{"compound": "Ru3Ni3Ge2Si2", "space_group": "Cm", "system": "-1% equibiaxial strain in (010)", "method": "DFT (r2SCAN)", "lattice parameter along the a axis [Å]": 12.27, "b-axis length [Å]": 3.875, "c-axis length [Å]": 6.853, "calculated density [g/cm3]": 8.321, "nearest-neighbor distance averaged over all atoms [Å]": 2.354, "minimum first-shell distance around Ru [Å]": 2.392}
{"compound": "CoIn2TiO6", "space_group": "R3", "system": "+2.25% biaxial strain in the (0001) plane", "method": "HSE12s", "net magnetic moment μ [Bohr magnetons per atom]": 0.30}
{"compound": "CaMgCd2Al2", "space_group": "P-3m1", "method": "DFT (r2SCAN)", "calculated bandgap energy [eV]": 0.00}
{"compound": "Mg5RhZn", "space_group": "P4/mmm", "method": "DFT (r2SCAN)", "volume [A^3/atom]": 19.5}
{"compound": "La2MnO4", "space_group": "I4/mmm", "method": "PBEsol+DMFT", "long-time d-shell moment in the paramagnet (maximum over sites) [μB]": 4.410, "max. instantaneous d moment [μB]": 4.479}
{"compound": "KMg4As3", "space_group": "P4/mmm", "method": "DFT (r2SCAN)", "formation enthalpy [eV/atom]": -0.80}
{"compound": "Li2CdSiTe4", "space_group": "I-42m", "method": "DFT (PBEsol)", "calculated bandgap energy [eV]": 1.26}
{"compound": "HgF", "space_group": "Fm-3m", "experiment": "HgF (I4/mmm): volume 18.25 Å³/atom (diffraction)", "method": "r²SCAN+D3(BJ)", "volume [A^3/atom]": 17.4}